We ran GFN1-xTB (tight binding) on Ge3Si5 in Cm and found that its volume is 22.9 Å³/atom.
When Hg3Cd2SeTe4 in Cm is calculated with PET-OMat-S (machine-learned potential), the volume is 35.4 Å³/atom.
When B2 RuAl in Pm-3m is calculated with PET-MAD-S 1.6 (machine-learned potential), the volume is 13.2 Å³/atom. As measured, it has a volume of 13.39 Å³/atom (diffraction).
We ran PBE+D3(BJ) on 2H-tin disulfide and found that its volume is 22.4 Å³/atom.
We ran MACE-MPA-0 (machine-learned potential) on MoN2Ti3 in Imm2 and found that its volume is 12.5 Å³/atom.
We ran EAM (force field) on auricupride (AuCu3) and found that its volume is 13.0 Å³/atom. Experimentally, AuCu3 (Pm-3m) has a volume of 13.08 Å³/atom (diffraction).
When GeSSe in P21/m is calculated with PBE+D3(BJ), the volume is 20.7 Å³/atom.
When GeO8SiSn2 in Pm is calculated with SevenNet-0 (machine-learned potential), the volume is 10.7 Å³/atom.